Calculated properties

formula  space group  functional  mean atomic volume [Å^3/atom]  measured
trigonal PtGe2Te2I2Br2  #164  rev-vdW-DF2  30.5  -
tetragonal ThSr4CO4  #139  r2SCAN+rVV10  17.5  -
tetragonal W2Si  #129  DFT-r2SCAN  14.7  -
rhombohedral Ca2PI  #166  DFT-r2SCAN  29.7  volume 29.75 Å³/atom (diffraction)
monoclinic WSb2O6  #4  r2SCANh  14.2  WSb2O6 (P-1): volume 14.04 Å³/atom (295 K, diffraction)
rhombohedral IrSr2Si  #160  r2SCAN+rVV10  31.0  -
monoclinic GaRbSe3  #14  r2SCAN+rVV10  30.3  -
orthorhombic YLaSiPoO4  #57  DFT-r2SCAN  16.3  -
monoclinic Ga2Ac4PN5  #15  r2SCAN+rVV10  18.9  -
cubic AlNi6Nb  #225  DFT-r2SCAN  11.5  -
scheelite-type WBaO4  #88  DFT-r2SCAN  16.8  -
tetragonal In2TeS2  #109  HSEsol  31.1  -